Calculated properties

crystal; space group; system; expt.; functional; remark; result
AlGaP2; P3m1, #156; (11-20) facet, 3.9-Å-thick slab; -; GGA-PBE; -; surface energy 0.61 J/m2
Ba3CaN4Zn2; Amm2, #38; -; -; GGA-PBE; doubtful: the cell and its end members may not have kept one structure; energy of mixing from Ca2ZnN2 and Ba2ZnN2 in the I4/mmm structure 62.72 meV/atom
Cd2SeTe; P-4m2, #115; As on the Se site (As_Se), site fraction 1/8; -; B3LYP; doubtful; calculated widest gap near the Fermi level 0.580 eV
theta-tantalum(III) nitride; -; -; volume 10.78 Å³/atom (diffraction); GGA-PBEsol; -; volume 10.7 Å³/atom
L10 AgAu; -; -; -; GGA-PBE; -; "density of states within about 0.4 eV of the Fermi level 0.277 states/eV per atom; shear modulus (Hill average) 27.38 GPa; Young's modulus (Hill average) 76.11 GPa; energy of mixing from Au and Ag in the Fm-3m structure -61.71 meV/atom"
BiMn6Sn; P-6m2, #187; -; -; GGA-PBE; -; "density of states within about 0.4 eV of the Fermi level 0.944 states/eV per atom; spin polarisation near the Fermi level 17.87 %; largest spin moment on one atom 1.772 μB"
wurtzite beryllium monoxide; -; (11-20) facet, 10.8-Å-thick slab; bulk BeO (P63mc): band gap 10.6 eV; GGA-PBE; -; calculated smallest direct gap 6.811 eV
6H-perovskite Ba3LiO9Ru2; -; neutral vacancy on the Ba sublattice (V_Ba) (site 2 of 2), 30-atom supercell, elemental reference states; -; MACE-MPA-0 (machine-learned potential); not the ground state; formation energy 6.85 eV
N2Nb3P2Ta; Pm, #6; -; -; r²SCAN; -; volume 13.5 Å³/atom
CGe2Pb2Sn; I-4m2, #119; -; -; GGA-PBEsol; -; "lattice constant a 4.152 Å; lattice constant c 18.08 Å; density 7.357 g/cm³; mean distance to the nearest neighbour 2.507 Å; shortest distance between two atoms 2.401 Å"
AsGa3P2; Cmc2_1, #36; -; -; GGA-PBE; -; formation energy -0.38 eV/atom
Sc5Si3; P6_3/mcm, #193; neutral vacancy on the Sc sublattice (V_Sc) (8-fold site), 32-site supercell; -; GGA-PBE; -; density of states within about 0.4 eV of the Fermi level 0.654 states/eV per atom